Formula & Space group & System & Method & Remark & Result & measured \\
\hline
rhombohedral N₂SiZn & R3m, rhombohedral & Ga_Zn, 1/7 substitution & DFT (PBE) & - & a 3.105 angstrom; unit-cell edge length c 15.58 angstrom; avg. dopant–NN distance (4 neighbors) 1.942 angstrom; ΔV_atom/V_atom 0.532 % & - \\
ordered FeS₀.₅Se₀.₅ & - & nanosheet & WC & - & work function Φ 4.86 eV & - \\
trigonal ordered HfS₀.₅Se₁.₅ & P-3m1, trigonal & nanosheet, 2-layer stack & r²SCAN+D3(BJ) & - & ionization potential (IP) 6.01 eV & - \\
monoclinic Ba₂LaNbO₆ & C2/m, monoclinic & Cl_O (3-fold site), 1/18 substitution & DFT (LDA) & - & computed width of the largest electronic gap close to EF 3.125 eV; computed gap between the highest occupied and lowest unoccupied levels 0.000 eV & - \\
monoclinic GeNi₃Ti₂ & C2, monoclinic & - & BLYP & - & average DOS within approximately ±0.4 eV of the Fermi level 0.754 states/eV per atom & - \\
SSb₆Se₄Te₄ & - & Si_Sb (site 3 of 4) in a sheet, with 5.56% silicon & DFT (PBEsol) & - & net μ_spin per cell 0.989 Bohr magnetons; maximum local spin moment 0.138 Bohr magnetons & - \\
orthorhombic GeSi₄Sn & Imm2, orthorhombic & - & DFT (r2SCAN) & - & computed width of the largest electronic gap close to EF 0.497 eV; computed gap between the highest occupied and lowest unoccupied levels 0.497 eV & - \\
HfZrO4 & P-421m & - & hybrid DFT (HSE06) & - & computed width of the largest electronic gap close to EF 5.476 eV; computed gap between the highest occupied and lowest unoccupied levels 5.476 eV & - \\
trigonal BGaNP & P3m1, trigonal & - & HSEsol & - & computed Eg 1.25 eV & - \\
monoclinic Cu₂Ni₃Sn₂ & C2/m, monoclinic & - & DFT (PBE) & - & average DOS within approximately ±0.2 eV of the Fermi level 0.609 states/eV per atom & - \\
orthorhombic NiSi & Pnma, orthorhombic & Si_Ni⁰, 32-atom simulation cell & DFT (r2SCAN) & - & average DOS within approximately ±0.4 eV of the Fermi level 0.325 states/eV per atom & - \\
rock salt AsIn (001) surface & Fm-3m, cubic & film 17.3 angstroms in thickness & PBE+D3(BJ) & - & average DOS within approximately ±0.2 eV of the Fermi level 0.612 states/eV per atom & - \\
monoclinic S₂Se₂SnZr & Pm, monoclinic & nanosheet, layer count 1 & PET-OMat-S+D3(BJ) (machine-learned potential) & - & cleavage energy Ecl 0.36 J m⁻² & - \\
trigonal Mo₃Se₆Te₂W & P3m1, trigonal & W_Mo⁰ (site 1 of 3), 36-atom simulation cell & HSE06@PBE & - & computed width of the largest electronic gap close to EF 0.859 eV; computed gap between the highest occupied and lowest unoccupied levels 0.859 eV & - \\
ZnTe & F-43m & neutral Te vacancy, 32-atom cell & PBE0@PBE & - & computed width of the largest electronic gap close to EF 2.929 eV; computed gap between the highest occupied and lowest unoccupied levels 2.929 eV & undoped ZnTe (F-43m): band gap 2.39 eV (2 K) \\
monoclinic GeS₂Se₂Sn & Pm, monoclinic & - & r²SCAN+rVV10 & doubtful & orientationally averaged effective hole mass (harmonic average) 0.568 m_0 & - \\
TiReSi & P-62m & - & AM05 & - & average DOS within approximately ±0.4 eV of the Fermi level 0.279 states/eV per atom & - \\
CaC2-type BaO₂ & - & Lu_Ba, 1/8 substitution & DFT (r2SCAN) & - & net μ_spin per cell 1 Bohr magnetons; maximum local spin moment 0.522 Bohr magnetons & - \\
zinc blende BiTl (110) surface & - & film 14.5 angstroms in thickness & DFT (r2SCAN) & doubtful: the cells may differ in a second way, such as a distortion that only some of them made, so their differences needn't come from the stated change & surface energy per unit area 0.21 J m⁻² & - \\
NaCl-type GaN & - & - & DFT (PBEsol) & - & a 4.221 angstrom; volumetric mass density 7.395 g/cm³; mean nearest-neighbour distance 2.111 angstrom; Ga–neighbour distance averaged over the 6 closest atoms 2.111 angstrom & GaN (P63mc): density 6.095 g/cm³ \\
hexagonal In₂MgN₄Ti (11-20) surface & P-6m2, hexagonal & film 8.8 angstroms in thickness & DFT (PBEsol) & - & mean nearest-neighbour distance 2.009 angstrom; z_max − z_min of the slab's atomic positions 7.516 angstrom; smallest interatomic separation 1.761 angstrom & - \\
6R-S₂Ta & - & nanosheet, 3-layer stack & r²SCAN+D3(BJ)-ATM+SOC & - & average DOS within approximately ±0.2 eV of the Fermi level 0.571 states/eV per atom & - \\
monoclinic GeO₃Zn & C2/m, monoclinic & - & MACE-MPA-0 (machine-learned potential) & - & maximum zone-centre vibrational frequency of the computational cell 714.7 cm^-1 & - \\
trigonal FeH₈Mg₂Sr (10-10) surface & P-3m1, trigonal & film 7.8 angstroms in thickness & MS2 & doubtful & electron affinity 1.69 eV & - \\